[DFT (PBEsol)] stannite-type Cu₂MnSnS₄, -0.5% uniaxial strain along [001]: net magnetization = 0.6 μB per atom; vs experiment: unstrained Cu2MnSnS4 (I-42m): saturation moment per atom = 0.5875 μB (in a saturating field, 1.4 K, vibrating-sample magnetometry)